First-principles data

Q: What does MS2 give for the antifluorite Li2Se(110) surface (Fm-3m) (8.5 Å thin film) (remark: doubtful: it includes the strain energy of another functional's geometry)?
A: The specific surface energy is 0.48 J m-2.

Q: What does DFT-LDA give for the (010) surface of WSiGe (Cmmm) (4.0 Å film)?
A: The DOS within ~0.2 eV of EF is 1.005 states/eV per atom.

Q: What does r2SCAN meta-GGA give for KCrS2 (R-3m)?
A: The net magnetization is 0.75 Bohr magnetons per atom.

Q: What does DFT (PBEsol) give for the point defect Ag(Mg) in ordered Mg0.5Zn0.5O (R-3m) (site fraction 1/7)?
A: The unit-cell parameter a is 3.033 Å, the unit-cell parameter c is 14.73 Å, the average distance from the dopant site to its 6 nearest neighbors is 2.270 Å and the change in cell volume per atom is 2.500 %.

Task: estimate the RPBE result for the corundum O3V2(0001) surface (4.7 Å thin film).
Answer: DOS within ~0.2 eV of EF 0.619 states/eV per atom, spin polarization around the Fermi energy 95.49 % and largest local spin magnetic moment μ_spin 1.916 μ_B

Q: What does SCAN give for the AlAsInSb(11-20) surface (R3m) (8.8 Å thin film)?
A: The ionization potential is 5.13 eV.

Task: estimate the DFT (PBE) result for the ordered Sn0.5Si0.5C(11-20) surface (P3m1) (5.0 Å thin film).
Answer: electron affinity χ 4.71 eV

Task: estimate the PW91 result for the neutral point defect As(Al) (site 1 of 2) in Al2As5GaIn2 (Cm) (supercell size: 30 atoms).
Answer: net spin magnetic moment per cell 0.071 μ_B and largest local spin magnetic moment μ_spin 0.008 μ_B

Task: estimate the revPBE+D3(BJ) result for the neutral point defect V(Ge) in Ge2N2O (Cm) (supercell size: 30 atoms).
Answer: net spin magnetic moment per cell 4 μ_B and largest local spin magnetic moment μ_spin 1.001 μ_B

Task: estimate the HSE06@PBE result for a sheet of Ga4TeSeS2 (Cm) (1 layer).
Answer: calculated smallest valence-to-conduction band gap at the same k-point 2.177 eV

Q: What does DFT (PBE) give for Al2Cu3 (C2/m)?
A: The DOS within ~0.2 eV of EF is 0.250 states/eV per atom.

Task: estimate the DFT (PBE) result for the GeIrPtSi(010) surface (P2_1/m) (5.5 Å thin film).
Answer: ⟨dNN⟩ 2.400 Å, z_max − z_min of the slab's atomic positions 3.728 Å and min. internuclear distance 2.357 Å

Q: What does DFT (PBE) give for the (100) surface of TiNbO4 (I-4m2) (3.9 Å film)?
A: The DOS within ~0.2 eV of EF is 0.435 states/eV per atom.

Task: estimate the DFT (PBE) result for the point defect Lu(Sr) in Cu2O3Sr (Pmmn) (site fraction 1/8).
Answer: DOS within ~0.4 eV of EF 0.320 states/eV per atom

Q: What does PBE+D3(BJ) give for an atomically thin sheet of Ga2InSSe2?
A: The electron affinity χ is 4.02 eV.

Q: What does PBEsol+D3 give for a sheet of BiSb3Se4Te2 (Pm) (2 layers)?
A: The electron affinity χ is 4.73 eV.

Q: What does r2SCAN+D3(BJ) give for an atomically thin sheet of 2H-I2Pb (P-3m1) (number of layers: 2)?
A: The directionally averaged hole effective mass (harmonic mean) is 2.460 m₀.

Task: estimate the r2SCAN+D3(BJ) result for the point defect As(Se) (site 1 of 4) in Mo2NbSe8W (Pmm2) (site fraction 1/16).
Answer: DOS within ~0.4 eV of EF 0.284 states/eV per atom

Task: estimate the DFT (PBEsol) result for the point defect C(P) in CuAu-ordered GaP0.5As0.5 (site fraction 1/8).
Answer: calculated widest DOS gap near the Fermi level EF 0.966 eV and calculated highest occupied to lowest unoccupied eigenvalue gap 0.000 eV
Experimentally, undoped GaP0.5As0.5 (alloy, F-43m) has a band gap of 2.0 eV (300 K).

Q: What does DFT (PBEsol) give for the (100) surface of Pt2GeSi (Pmma) (7.3 Å film)?
A: The DOS within ~0.2 eV of EF is 0.268 states/eV per atom.

Q: What does r2SCAN meta-GGA give for the B4Co2Mo(001) surface (Immm) (18.5 Å thin film)?
A: The WF is 5.06 eV.

Task: estimate the vdW-DF2 result for the ordered In0.5Ga0.5N(11-20) surface (P3m1) (10.1 Å thin film) (remark: doubtful: it includes the strain energy of another functional's geometry).
Answer: specific surface energy 1.18 J m-2

Task: estimate the PET-MAD-S 1.6 (machine-learned potential) result for Sb substituting for Si (next to 1 Mo, 5 Pt and 2 Si) in MoPt2Si3 (Pmc21) (1 in 12).
Answer: ΔE_sub 1.54 eV

Task: estimate the DFT (PBEsol) result for the layered hexagonal AlN(11-20) surface (16.5 Å thin film).
Answer: ⟨dNN⟩ 1.896 Å, z_max − z_min of the slab's atomic positions 14.94 Å and min. internuclear distance 1.872 Å

Task: estimate the DFT (PBE) result for the point defect Pb(In) (next to 9 In and 3 Sn) in Ag3In3Sn2 (P3m1) (site fraction 1/12) (remark: doubtful: it includes the strain energy of another functional's geometry).
Answer: ΔE_sub 0.03 eV

Q: What does rSCAN give for C3Ta2V (Immm)?
A: The calculated energy gap is 0.00 eV.

Q: What does r2SCAN meta-GGA give for AsNb2P3Ta2 (C2)?
A: The DOS within ~0.4 eV of EF is 0.185 states/eV per atom.

Q: What does HSEsol give for an atomically thin sheet of AuI4Tl (P2_1/c) (number of layers: 2)?
A: The electron affinity χ is 5.62 eV.

Task: estimate the DFT (PBE) result for a sheet of HfSSe (Cm) (1 layer).
Answer: electron affinity χ 5.11 eV

Q: What does RPBE give for the AsGa3P2(010) surface (Imm2) (5.9 Å thin film) (remark: doubtful: it includes the strain energy of another functional's geometry)?
A: The specific surface energy is 0.65 J m-2.

Q: What does DFT (PBE) give for Ag10P2S8ICl3 (Cm)?
A: The effective mass of electrons is 0.22 m₀.

Task: estimate the DFT (PBEsol) result for the neutral point defect V(Zr) in ordered Hf0.5Zr0.5O2 (Pc) (supercell size: 24 atoms) (remark: doubtful).
Answer: net spin magnetic moment per cell 4 μ_B and largest local spin magnetic moment μ_spin 0.783 μ_B